{"formula": "Rb4EuMg3F12", "sg": "R-3m", "xc": "PBE+U", "maximum local spin moment [μ_B]": 6.740}
{"formula": "HfVO4", "sg": "Pc", "xc": "LDA", "maximum local spin moment [μ_B]": 0.955}
{"formula": "Ni2In3V3O14", "sg": "P31m", "xc": "r2SCAN", "maximum local spin moment [μ_B]": 1.640}
{"formula": "Y2Mn2O7", "sg": "Fd-3m", "xc": "PBE+U", "maximum local spin moment [μ_B]": 3.144}
{"formula": "Li3Cr2Fe2O8", "sg": "C2/m", "xc": "r2SCAN", "maximum local spin moment [μ_B]": 4.090}
{"formula": "La2FeAlO6", "sg": "R-3", "case": "under biaxial strain of -0.5% in the (0001) plane", "xc": "PBEsol", "maximum local spin moment [μ_B]": 0.876}
{"formula": "ScBiFe2O6", "sg": "R3", "xc": "PBE", "maximum local spin moment [μ_B]": 3.720}
{"formula": "SrCo4BiO7", "sg": "Cmc21", "xc": "PBE+U", "maximum local spin moment [μ_B]": 2.630}
{"formula": "BiFe3F12", "sg": "Im-3m", "xc": "r2SCAN", "maximum local spin moment [μ_B]": 4.300}
{"formula": "CdCo2SiO5", "sg": "P4/nmm", "xc": "r2SCAN", "maximum local spin moment [μ_B]": 2.690}
{"formula": "Li3MnGe4", "sg": "P-1", "xc": "PBE", "maximum local spin moment [μ_B]": 3.070}
{"formula": "Ni4GeAs8", "sg": "I41/a", "xc": "PBE", "maximum local spin moment [μ_B]": 0.000}
{"formula": "rutile NiF2", "case": "uniaxial [110] strain of -0.8%", "measured": "unstrained NiF2 (rutile, P42/mnm): ordered moment 2 μB (for Ni)", "xc": "PBEsol+U", "maximum local spin moment [μ_B]": 1.823}
{"formula": "Mn2ZnS3", "sg": "Immm", "case": "uniaxial [001] strain of +4.5%", "xc": "HSEsol", "remark": "not the ground state", "maximum local spin moment [μ_B]": 4.357}
{"formula": "Li2Ti2VO7", "sg": "P21/m", "xc": "PBE+U", "maximum local spin moment [μ_B]": 1.030}
{"formula": "AgFeO2", "sg": "Cmcm", "xc": "PBE", "maximum local spin moment [μ_B]": 3.560}
{"formula": "Li4Co3OF8", "sg": "Cm", "case": "under biaxial strain of +2% in the (100) plane", "xc": "WC", "maximum local spin moment [μ_B]": 2.678}
{"formula": "K2RhF6", "sg": "P-3m1", "xc": "HSE03", "maximum local spin moment [μ_B]": 0.805}
{"formula": "KNa2CrO3", "sg": "P42/mnm", "xc": "r2SCAN", "maximum local spin moment [μ_B]": 2.810}
{"formula": "CrNbO4", "sg": "I-4m2", "case": "biaxially strained by +3% in the (001) plane, cell otherwise fixed", "xc": "r2SCAN", "maximum local spin moment [μ_B]": 2.883, "energy difference ΔE with respect to the unstrained lattice [meV/atom]": 31.48, "average in-plane stress (σxx + σyy)/2 (tensile > 0) [GPa]": 13.39}
{"formula": "TaVS5", "sg": "Pm", "case": "P = 1 GPa", "xc": "SCAN", "remark": "doubtful", "maximum local spin moment [μ_B]": 0.992}
{"formula": "Y3Ni2Al7", "sg": "R-3m", "xc": "PBE", "maximum local spin moment [μ_B]": 0.000}
{"formula": "LiMg14FeO16", "sg": "P4/mmm", "xc": "PBEsol", "maximum local spin moment [μ_B]": 3.962}
{"formula": "CsMnI3", "sg": "P63/mmc", "measured": "ordered moment 3.7 μB (for Mn, at a low temperature, by neutron scattering)", "xc": "LDA", "maximum local spin moment [μ_B]": 4.202}